Computed values

- MgO3Zn2 (Imm2), substitutional manganese impurity at the zinc site (Mn_{Zn}), Mn doping level: 10%: DFT (r2SCAN) unit-cell edge length a 3.241 angstrom, lattice constant b 9.695 angstrom, lattice parameter c 4.552 angstrom, average of the 4 shortest interatomic distances from the doping site 2.039 angstrom, relative change in volume per atom 0.725 %
- Ge (Cmcm): DFT-PBE atomic volume 24.0 Å³ per atom [lab value: Ge (Fd-3m): volume 22.63 Å³/atom (diffraction)]
- B2 AuY (Pm-3m): DFT-PBE electronic density of states near the Fermi level (within about 0.4 eV) 0.674 states/eV per atom
- pyrochlore Cd2O7Ta2, neutral cadmium vacancy (V_{Cd}), 44-atom supercell: DFT-PBE calculated largest eigenvalue gap in the neighborhood of the Fermi level 2.047 eV, calculated highest occupied to lowest unoccupied eigenvalue gap 0.000 eV [lab value: undoped Cd2O7Ta2 (Fd-3m): band gap 3.35 eV]
- C5Ge3Pb2Si4Sn2 (Pm): DFT-PBEsol E_f 0.59 eV atom⁻¹
- O6Pb2ScTa (Amm2), substitutional copper impurity at the lead site (Cu_{Pb}), site fraction 1/8: r2SCAN+rVV10 (remark: doubtful: it includes the strain energy of another functional's geometry) substitutional energy 2.93 eV
- Ag6InSn (Pmm2), neutral tin vacancy (V_{Sn}), 32 atoms per supercell, pure elements as reference: SevenNet-0 (machine-learned potential) energy of formation -0.23 eV
- HfO6PbSrTi (Pmmm): DFT-PBEsol E_f -2.90 eV atom⁻¹
- AlAsInP (Pmm2), neutral phosphorus vacancy (V_{P}), 32-atom supercell: DFT-PBEsol mean radial displacement of the defect's first coordination shell (positive outward) -0.175 angstrom, maximum displacement of a host atom from its unrelaxed position 0.510 angstrom
- Co4HfSi4Zr (C2/m): DFT (r2SCAN) minimum interatomic distance 2.216 angstrom
- AsH5O10P2 (P-1): PBE0@PBE calculated VBM–CBM gap 7.27 eV
- BiHfPd (I4mm), neutral hafnium-on-bismuth antisite (Hf_{Bi}), 27 atoms per supercell, pure elements as reference: DFT-PBE energy of formation -0.37 eV